Calculated properties

Task: estimate the r2SCAN result for Ga5P3As2 (C2) ((010) biaxial strain, ε = -2%).
Answer: longest distance from P to its first shell of neighbours 2.353 Å and strain normal to the (010) plane 1.661 %

Q: What does PBEsol give for Y3MnO (P4/mbm)?
A: The bulk modulus is 77 GPa.

Q: What does r²SCAN+D3(BJ) give for HfZrSnTe6 (R-3)?
A: The energy of formation is -0.69 eV/atom.

Task: estimate the LDA result for 1T-titanium diselenide.
Answer: density of states within about 0.2 eV of the Fermi level 0.346 states/eV per atom and mean Fermi velocity 3.568 10⁵ m/s

Q: What does r2SCAN give for Pd5Ag2Se (I4mm)?
A: The volume is 16.2 Å³/atom.

Q: What does PBEsol give for AlInBi4Se8 (P2/m) (uniaxially strained by +2% along [100]) (remark: doubtful: it relaxed to a cell whose proportions differ from the given one's by over 8%)?
A: The density of states within about 0.4 eV of the Fermi level is 0.387 states/eV per atom, the energy relative to the unstrained cell is 1.414 meV/atom and the uniaxial stress, positive in tension is 0.929 GPa.

Task: estimate the WC result for CoNi5Si6 (Pmm2).
Answer: density of states within about 0.4 eV of the Fermi level 0.284 states/eV per atom

Task: estimate the HSE06+D3 result for Al2SeSCl2 (Pm) (uniaxially strained by +1.2% along [010]).
Answer: longest distance from S to its first shell of neighbours 2.323 Å and mean transverse strain -0.261 %

Q: What does r2SCAN give for IrAsTe (Pca21) (-1.5% uniaxial strain along [010])?
A: The onset of strong absorption (10 per μm) is 1.945 eV, the reflectance at 589 nm is 47.56 %, the refractive index at 589 nm is 5.331, the extinction coefficient at 589 nm is 0.765, the refractive index at 193 nm is 1.638 and the extinction coefficient at 193 nm is 2.671.

Q: What does vdW-DF3-opt2 give for HfSnS3Te (P3m1)?
A: The volume is 24.8 Å³/atom.

Task: estimate the r2SCAN result for Zn2SiO4-V (Imma) (-1.2% biaxial strain in the (100) plane).
Answer: calculated band gap 3.04 eV
When unstrained Zn2SiO4 (willemite, R-3) is measured, the band gap is 5.4 eV.

Task: estimate the LDA result for CuGaTe2 (Pm) (+1.6% biaxial strain in the (001) plane).
Answer: calculated band gap 0.00 eV
Experiment gives unstrained CuGaTe2 (chalcopyrite, I-42d) a band gap of 1.18 eV.

Q: What does r2SCAN give for lithium aluminum selenide (LiAlSe2) (I-42d) (uniaxially strained by -0.8% along [100])?
A: The volume is 23.1 Å³/atom.

Q: What does HSE06 give for AuCu4Ni2 (P-1) (remark: without LO-TO splitting)?
A: The top optical phonon is 224 cm-1.

Q: What does r2SCAN give for CaUSi4 (I-4m2)?
A: The net moment is 0.42 μB/atom.

Q: What does LDA give for zinc selenide (ZnSe) (R3m)?
A: The hole mass (harmonic mean over directions) is 0.252 m_e.
In the lab, ZnSe (zincblende, F-43m) shows a hole mass of 0.6 m_e (300 K).

Q: What does r2SCAN give for InYS2 (Cmme)?
A: The density of states within about 0.2 eV of the Fermi level is 0.146 states/eV per atom.

Q: What does SOGGA11 give for Fe5Co2Ni (P4/mmm)?
A: The net moment is 2.10 μB/atom.

Task: estimate the PET-OMAD-S (machine-learned potential) result for AgAlS2 (Ama2).
Answer: volume 20.9 Å³/atom
Experimentally, AgAlS2 (P3m1) has a volume of 18.14 Å³/atom (diffraction).

Task: estimate the HSE06 result for SrAsH (R3m) (-1.5% biaxial strain in the (0001) plane).
Answer: strain normal to the (0001) plane 1.136 %

Task: estimate the HSE06 result for Mg2HgZn2Se5 (I-4m2).
Answer: calculated band gap 1.90 eV

Q: What does r2SCAN give for Mn2PbAl (P4/mmm) (lattice parameters set to Mn2GaAl values)?
A: The density of states within about 0.2 eV of the Fermi level is 0.524 states/eV per atom, the mean Fermi velocity is 4.583 10⁵ m/s, the spin polarisation near the Fermi level is -48.33 % and the largest spin moment on one atom is 3.099 μB.

Task: estimate the r2SCAN result for SrSn3Ti4O12 (Amm2) (remark: doubtful).
Answer: mean electron mass 1.31 m_e

Task: estimate the HISS result for a 2D slab of NpTeO5.
Answer: net moment 0.14 μB/atom

Q: What does HSE06 give for Zn3STe2 (P3m1) (uniaxially strained by +1% along [1-100])?
A: The calculated band gap is 1.18 eV.

Q: What does r2SCAN give for Li9NSe3 (Pm-3m) (lattice parameters set to Li9NS3 values)?
A: The median energy of the optical transitions is 7.131 eV.

Task: estimate the PBEsol result for K4Na2PBi (P-6m2) (lattice parameters set to K4Na2AsBi values).
Answer: elastic constant C44 7.95 GPa, Poisson's ratio (Hill average) 0.248, longitudinal speed of sound in a polycrystal 3.114 km/s, transverse speed of sound in a polycrystal 1.802 km/s and elastic Debye temperature 181.7 K

Q: What does SevenNet-0 (machine-learned potential) give for Mg3LuAl2N3O3 (C2/m)?
A: The energy of formation is -1.92 eV/atom.

Q: What does mTASK give for COTe (R3m)?
A: The calculated band gap is 4.35 eV.

Task: estimate the rVV10 result for C6H18Cr2N12 (R-3) (uniaxially strained by -1.6% along [1-100]).
Answer: net moment 0.16 μB/atom

Task: estimate the MGGAC result for AlN (F-43m) (+3% shear strain between [110] and [001]) (remark: doubtful).
Answer: hole mass (harmonic mean over directions) 0.745 m_e

Q: What does PBEsol give for CoNi3Cu2 (P3m1) (uniaxially strained by +1.2% along [11-20])?
A: The mean transverse strain is -0.356 %.